Simulation summary

Crystal & Symmetry & Case & Functional & Result & observed \\
\hline
body-centered tetragonal In & - & (001) biaxial strain, ε_∥ = +1.5%, ε_⊥ = 0 & r2SCAN & near-Fermi-level density of states (DOS, window half-width ≈ 0.2 eV) 0.442 states/eV per atom; average v_F 15.40 10⁵ m/s; isotropically averaged Drude plasma energy 10.58 eV; intraband plasma energy for polarisation parallel to the basal plane 10.77 eV; c-axis unscreened plasma energy 10.19 eV; orientationally averaged ρλ figure of merit 7.303 10⁻¹⁶ Ω m² & unstrained In (I4/mmm): plasma energy = 10.9 eV (unrestricted Drude plus two-Lorentz fit) \\
L12 ScAl3 & Pm-3m & at 10 GPa & PBEsol & near-Fermi-level density of states (DOS, window half-width ≈ 0.2 eV) 0.278 states/eV per atom; average v_F 8.291 10⁵ m/s; G_Hill 96.73 GPa; aggregate Young's modulus Y (VRH) 232.6 GPa; elastic stiffness coefficient c11 245.8 GPa; elastic stiffness coefficient c12 72.58 GPa & ScAl3 (Pm-3m) at ambient pressure: shear modulus = 68 GPa, Young's modulus = 166 GPa (295 K) \\
cubic Nb3Sn & - & - & LDA & near-Fermi-level density of states (DOS, window half-width ≈ 0.2 eV) 1.495 states/eV per atom & - \\
CdI2-type PdTe2 & - & -3% axial strain in the [11-20] direction & r2SCAN & near-Fermi-level density of states (DOS, window half-width ≈ 0.2 eV) 0.457 states/eV per atom; average v_F 6.696 10⁵ m/s; isotropically averaged Drude plasma energy 5.370 eV; orientationally averaged ρλ figure of merit 13.84 10⁻¹⁶ Ω m²; E_strain 5.700 meV per atom; uniaxial stress σ (positive in tension) -2.398 GPa & PdTe2 (P-3m1): plasma energy = 4.5 eV (roughly, in the basal plane, at a low temperature, from the optical conductivity's spectral weight, on a single crystal) \\
α-Ti & P6_3/mmc & - & LDA & near-Fermi-level density of states (DOS, window half-width ≈ 0.2 eV) 1.089 states/eV per atom; average v_F 2.708 10⁵ m/s & - \\
AlCu & Pmma & - & PBEsol & near-Fermi-level density of states (DOS, window half-width ≈ 0.2 eV) 0.197 states/eV per atom; isotropically averaged Drude plasma energy 5.807 eV; orientationally averaged ρλ figure of merit 15.03 10⁻¹⁶ Ω m² & - \\
epsilon-TiH2 & - & at a pressure of 6 GPa & AM05 & near-Fermi-level density of states (DOS, window half-width ≈ 0.2 eV) 0.331 states/eV per atom & - \\
WGeSi & P4/nmm & - & WC & near-Fermi-level density of states (DOS, window half-width ≈ 0.2 eV) 0.169 states/eV per atom & - \\
W2NbC3 & P-6m2 & - & r2SCAN & near-Fermi-level density of states (DOS, window half-width ≈ 0.2 eV) 0.345 states/eV per atom; G_Hill 220.9 GPa; aggregate Young's modulus Y (VRH) 549.0 GPa; elastic stiffness coefficient c11 620.3 GPa; elastic stiffness coefficient c12 230.0 GPa; elastic stiffness coefficient c13 156.4 GPa & - \\
BaCd & Pm-3m & - & LDA & near-Fermi-level density of states (DOS, window half-width ≈ 0.2 eV) 0.698 states/eV per atom; average v_F 6.575 10⁵ m/s & - \\
TiRu3 & I4/mmm & - & PBEsol & near-Fermi-level density of states (DOS, window half-width ≈ 0.2 eV) 1.210 states/eV per atom; average v_F 3.451 10⁵ m/s; isotropically averaged Drude plasma energy 6.162 eV; intraband plasma energy for polarisation parallel to the basal plane 6.298 eV; c-axis unscreened plasma energy 5.881 eV; orientationally averaged ρλ figure of merit 6.048 10⁻¹⁶ Ω m² & - \\
ordered Sn0.125Si0.875 & P3m1 & - & r2SCAN & near-Fermi-level density of states (DOS, window half-width ≈ 0.2 eV) 0.074 states/eV per atom & - \\